Computed values

| Formula | Symmetry | Theory | Estimated Ce³⁺ 5d→4f emission energy [eV] |
|---|---|---|---|
| Ca2 Cl2 Se1 | P-3m1, #164 | an estimate of Ce³⁺'s light (PBEsol ΔSCF and a learned potential's force constants, scaled to measurement) | 3.07 |
| Ba2Nb2O7 | C2/m | an estimate of Ce³⁺'s light (r²SCAN+U ΔSCF and a learned potential's force constants, scaled to measurement) | 3.04 |